DFT results

DFT-PBEsol gives ZrSiC2 (P3m1) an average volume per atom of 13.2 Å³ per atom.

Stillinger-Weber (force field) predicts that Zn2SeTe (P-4m2) ((001) in-plane biaxial strain of -3.6%) has an average volume per atom of 24.9 Å³ per atom.

DFT-PBEsol gives α-cristobalite GeO2 (P41212) (remark: doubtful) an average volume per atom of 14.9 Å³ per atom. As measured, GeO2 (P42/mnm) has a volume of 9.26 Å³/atom (diffraction).

PET-OMAD-S (machine-learned potential) gives RbAg3Cl4 (Pm-3m) an average volume per atom of 23.5 Å³ per atom.

DFT-PBE predicts that wurtzite boron monophosphide has an average volume per atom of 11.8 Å³ per atom. Experiment gives BP (F-43m) a volume of 11.77 Å³/atom (diffraction).

MS2 predicts that GaAlP2 (P-4m2) has an average volume per atom of 20.6 Å³ per atom.

AM05 gives aluminium arsenide (-3.6% [110] uniaxial strain) an average volume per atom of 22.6 Å³ per atom. In experiments on unstrained AlAs (F-43m), the volume is 22.67 Å³/atom (diffraction).

DFT (LDA) predicts that TiTa2N3 (P-6m2) has an average volume per atom of 10.1 Å³ per atom.

DFT-PBE gives AuCu3-type YIn3 an average volume per atom of 24.9 Å³ per atom. In the lab, YIn3 (Pm-3m) shows a volume of 24.33 Å³/atom (diffraction).

DFT (LDA) predicts that copper has an average volume per atom of 10.9 Å³ per atom. When it is measured, the volume is 11.81 Å³/atom (diffraction).

r2SCAN+rVV10 gives InB2N2P (I-4m2) an average volume per atom of 10.8 Å³ per atom.

DFT-PBEsol gives GaAlN2 (R-3m) an average volume per atom of 8.9 Å³ per atom.

DFT-PBEsol gives In4Sb3As (P-43m) an average volume per atom of 33.0 Å³ per atom.

PET-OMAD-S (machine-learned potential) gives CaAlSiH (P3m1) ((0001) in-plane biaxial strain of -3%) an average volume per atom of 16.2 Å³ per atom.

DFT-PBE gives Nb2MoCN2 (P-6m2) an average volume per atom of 10.9 Å³ per atom.

DFT-PBEsol predicts that hexagonal lanthanum(III) oxide (+0.5% [11-20] uniaxial strain) has an average volume per atom of 16.0 Å³ per atom. As measured, unstrained La2O3 (Ia-3) has a volume of 18.62 Å³/atom (diffraction).